GaAl3N3As in Cm by HSE06 -> formation energy from the elements -0.7 eV per atom
RbKPtF6 in P312 by r2SCAN -> atomic volume 20 Å³/atom
VIr2Zn in P4/mmm, under 8 GPa by PBEsol -> atomic volume 13 Å³/atom
KAgCdSeS in P-1 by PBEsol (remark: doubtful: the cell and its end members may not have kept one structure) -> mixing energy relative to KAgCdSe2 and KAgCdS2 in the P2/c structure -0.112 meV/atom
ordered Mg0.75Zn0.25O in P3m1, -1% uniaxial strain parallel to [0001] by PBEsol -> atomic volume 12 Å³/atom
Ti2MnRu in Fm-3m by r2SCAN (remark: doubtful) -> atomic volume 14 Å³/atom
Cu3AgCl4 in I-42m by OFR2 -> hole effective mass (harmonic mean over directions) 0.767 m_e
Ag2B in P63/mmc by r2SCAN -> basal-plane resistivity due to electron-phonon scattering at 300 K 10.84 micro-ohm cm, phonon-induced electrical resistivity in the c direction at 300 K 12.26 micro-ohm cm, dimensionless electron–phonon coupling λ_el-ph 0.495, conduction-electron mean free path at 300 K 8.873 nm
SrCu3O4 in Cmmm, -0.5% uniaxial strain parallel to [010] by TM -> electronic DOS in a window of about ±0.2 eV centered on the Fermi energy 0.390 states/eV per atom, largest local magnetic moment (spin contribution) 0.000 μB
Ga2AlN2P in Imm2, (001)-plane biaxial strain: +0.8% by r2SCAN -> total energy per atom referenced to zero strain 1.102 meV/atom, average in-plane stress (σ_xx + σ_yy)/2 (tensile > 0) 1.642 GPa
GdRu2 in Fd-3m by HSE06 (remark: not the ground state) -> calculated band gap 0.0 eV
AlBAs2 in R3m, -2% biaxial strain in the (0001) plane by PBEsol -> atomic volume 18 Å³/atom
Sn5C3 in I-42m by PBE0 -> calculated band gap 0.4 eV
GaAl3N2P2 in P3m1, +4.5% biaxial strain in the (0001) plane by HSE06 -> atomic volume 16 Å³/atom
β-indium(II) selenide in P63/mmc by LDA -> atomic volume 28 Å³/atom
MgZn3Se2Te2 in P3m1, same cell size and shape as CdZn3Se2Te2 by evGW0@r2SCAN -> calculated smallest valence-to-conduction band gap at the same k-point 1.803 eV
MgY2Li in P4mm by HSE06 (remark: doubtful: it includes the strain energy of another functional's geometry) -> formation energy from the elements 0.0 eV per atom
La2Co2Al in Immm by r2SCAN -> formation energy from the elements -0.1 eV per atom
ZnCd5Se2Te4 in P3m1 by PBEsol -> K_0 45 GPa
cubic BaZrO3 in Pm-3m by G0W0+BSE -> refractive index at 589 nm including excitonic effects 2.239
HgZn3Se3Te in P3m1 by r2SCAN (remark: without LO-TO splitting) -> highest optical phonon frequency at Γ 226 cm^-1
PtGe in P213 by PBEsol -> calculated band gap 0.0 eV [experimental value: PtGe (Pnma): band gap = 0 eV (a metal, no gap)]
Ti3AlC in Pm-3m by PBEsol+DMFT -> maximum long-time d-shell magnetic moment in the paramagnetic phase 0.124 μB, largest instantaneous d-electron local moment 1.601 μB, m*/m_band 1.184
Mg2Cd2HgTe5 in Imm2, (100)-plane biaxial strain: +1.6% by MACE-MPA-0 (machine-learned potential) -> atomic volume 37 Å³/atom
gallium sesquiselenide in Pnma by PBE0 -> calculated band gap 2.8 eV [experimental value: Ga2Se3 (phase not stated): band gap = 1.9 eV]
ZrTi2SnS8 in P2/m by r2SCAN+D3(BJ) -> lowest q = 0 optical phonon frequency ν_opt (minus sign if imaginary) -70.28 cm^-1
SrGe2Br6 in C2/m by r2SCAN+rVV10 -> effective mass of electrons 0.62 m_e
Hf2TaC3 in I4/mmm by WC -> electronic DOS in a window of about ±0.2 eV centered on the Fermi energy 0.218 states/eV per atom
SrLa2Hg3 in P4/mmm, +1.5% shear strain between [100] and [001] by r2SCAN -> lowest q = 0 optical phonon frequency ν_opt (minus sign if imaginary) 39.00 cm^-1
MgGa2Te3Se in P1 by PBEsol -> lowest q = 0 optical phonon frequency ν_opt (minus sign if imaginary) 55.76 cm^-1, one-third of the trace of the high-frequency dielectric tensor 8.752, mean long-wavelength refractive index 2.958
Sc2N in P63mc by PET-MAD-S 1.6 (machine-learned potential) -> K_0 91 GPa
MgLa2Y in P4mm by GAM -> formation energy from the elements -0.1 eV per atom